AsLiYb (#187) was studied in r2SCAN meta-GGA, where its density ρ equals 6.95 g/cm³, its formation energy ΔEcp relative to the most competing phases equals 148 meV atom⁻¹ and its cohesive energy per atom equals 3.22 eV/atom.
Within GGA-PBE, Nb7B4C4 (Immm) is found to have a density ρ of 7.48 g/cm³, a formation energy ΔEcp relative to the most competing phases of -3 meV atom⁻¹, a cohesive energy per atom of 7.71 eV/atom and a density of states at the Fermi level of 0.21 per eV per atom.
LaTa4B4C (Pmmn) was studied in GGA-PBE, where its V/N equals 13.0 Å3/atom.
Within HSE06 hybrid DFT, Cs3ZnICl4 (I4/mcm) is found to have a calculated band-gap energy of 5.04 eV.
Within r2SCAN meta-GGA, CuScSi (#62) is found to have a ΔEf of -0.69 eV/atom.
PtIn6Ga2O8 (Fm-3m) was studied in r2SCAN+rVV10, where its V/N equals 14.7 Å3/atom.
CaFe2Se4 (#65) was studied in r2SCAN meta-GGA, where its calculated lowest direct bandgap equals 1.09 eV.
Within r2SCAN linear response, FeO4Ru (#109) (transition: Néel) is found to have a linear-response Curie–Weiss temperature ΘCW of -992 K.
Within HSE06 hybrid DFT, CsF6HfLi (#149) is found to have a total magnetic moment per atom of 0.00 μB per atom.
Within a study of an altermagnet's splitting in HSE06 (with r2SCAN's k-mesh correction), AgCuF5Tl (#15) is found to have a HSE06 mean altermagnetic band splitting of 0.063 eV.
Within an optimally tuned hybrid (PBE-based), AlLuO3 perovskite is found to have a tuned short-range Hartree–Fock exchange fraction of 31.5 % and a quadratic spread of the Wannier function used to tune the functional of 1.06 Å².
Br6Mn2Na (#12) was studied in GGA-PBE, where its total magnetic moment per atom equals 0.00 μB per atom.
Within r2SCAN meta-GGA, MoZn7 (#225) is found to have a total magnetic moment per atom of 0.00 μB per atom.
When HgSe4SnTl2 (I-42m) is measured, the band gap is 1.26 eV. HgSe4SnTl2 (#121) was studied in DD-r2SCANH with spin-orbit coupling, where its calculated band-gap energy equals 1.19 eV.
BBe2F2O3Rb (#155) was studied in r2SCAN meta-GGA, where its total magnetic moment per atom equals 0.00 μB per atom.
Within GGA-PBE, GeRb3Te3 (#12) is found to have a calculated band-gap energy of 1.06 eV.
Y2ReIr3B4 (C2) was studied in GGA-PBE, where its density ρ equals 10.99 g/cm³, its formation energy ΔEcp relative to the most competing phases equals 34 meV atom⁻¹, its cohesive energy per atom equals 6.96 eV/atom and its density of states at the Fermi level equals 0.24 per eV per atom.
Within GGA-PBE, GaInO3 (#194) is found to have a G of 72.9 GPa and a Young's modulus E of 191 GPa.
Within HSE06 hybrid DFT, Br3CsSn (#161) is found to have a calculated band-gap energy of 1.96 eV.
BrClCsH (#46) was studied in r2SCAN+rVV10, where its V/N equals 31.4 Å3/atom.
LiLa2MoO6 (P21/c) was studied in r2SCAN meta-GGA, where its density ρ equals 6.32 g/cm³, its formation energy ΔEcp relative to the most competing phases equals 16 meV atom⁻¹ and its cohesive energy per atom equals 6.22 eV/atom.
CoNa2O6Te (#146) (double counting: fixed, kelvin: 600) was studied in PBEsol+DMFT at 600 K with a fixed double counting, paramagnetic, where its largest long-lived local moment of the paramagnet along a single axis from dynamical mean-field theory equals 1.0 μB and its largest DMFT instantaneous local moment m_inst along the spin quantisation axis equals 1.55 μB.
As2Cs2Ni (#123) was studied in r2SCAN meta-GGA, where its density ρ equals 4.40 g/cm³, its formation energy ΔEcp relative to the most competing phases equals 119 meV atom⁻¹, its cohesive energy per atom equals 2.78 eV/atom and its density of states at the Fermi level equals 0.01 per eV per atom.
LiSClO3 (P1) was studied in r2SCAN meta-GGA, where its total magnetic moment per atom equals 0.00 μB per atom.